{"compound": "HgGe2ZnTe4", "space_group": "C2/m", "method": "PET-OMat-S (machine-learned potential)", "average volume per atom [Å3/atom]": 27.1}
{"compound": "Mg₂ZnIn", "space_group": "Cmmm, orthorhombic", "method": "PET-OMat-S (machine-learned potential)", "average volume per atom [Å3/atom]": 21.0}
{"compound": "VMnAl", "space_group": "I4mm, tetragonal", "method": "DFT (LDA)", "average volume per atom [Å3/atom]": 12.2}
{"compound": "InTaSe₄", "space_group": "P2/c, monoclinic", "system": "[100] axis strained uniaxially by -1%", "method": "DFT-r2SCAN", "average volume per atom [Å3/atom]": 24.9}
{"compound": "ScW₅", "space_group": "Cmmm, orthorhombic", "method": "PET-MAD-S 1.6 (machine-learned potential)", "average volume per atom [Å3/atom]": 16.5}
{"compound": "ZrCoSi₂", "space_group": "R3̄m, rhombohedral", "method": "DFT (LDA)", "average volume per atom [Å3/atom]": 14.0}
{"compound": "MgCdSSe", "space_group": "P3m1", "system": "at 8 GPa", "method": "DFT-HSE06", "average volume per atom [Å3/atom]": 22.9}
{"compound": "AlIn₃P₂AsSb", "space_group": "P1, triclinic", "system": "[010] axis strained uniaxially by +1%", "method": "MACE-MPA-0+D3(BJ) (machine-learned potential)", "average volume per atom [Å3/atom]": 26.8}
{"compound": "CsCaSbCl6", "space_group": "P312", "method": "r2SCAN+D3(BJ)-ATM", "average volume per atom [Å3/atom]": 36.0}
{"compound": "K₂H₂S", "space_group": "C2/c, monoclinic", "method": "r2SCAN+SOC", "average volume per atom [Å3/atom]": 20.5}
{"compound": "germanium (Ge)", "space_group": "P6̄2m, hexagonal", "method": "LAK", "average volume per atom [Å3/atom]": 20.0, "experiment": "Ge (Fd-3m): volume 22.64 Å³/atom (298 K, diffraction)"}
{"compound": "W₃V", "space_group": "P4/mmm, tetragonal", "method": "DFT (LDA)", "average volume per atom [Å3/atom]": 14.7}
{"compound": "Cs₂GeCl₅Br", "space_group": "I4mm, tetragonal", "method": "PET-OMat-S+D3(BJ) (machine-learned potential)", "average volume per atom [Å3/atom]": 31.1}
{"compound": "ZrTiRuN₃", "space_group": "P312, trigonal", "method": "HISS", "average volume per atom [Å3/atom]": 10.4}
{"compound": "NaLiO2", "space_group": "P-6m2", "method": "SevenNet-l3i5 (machine-learned potential)", "average volume per atom [Å3/atom]": 11.4}
{"compound": "AlPt", "space_group": "Pmma, orthorhombic", "method": "HISS", "average volume per atom [Å3/atom]": 14.3}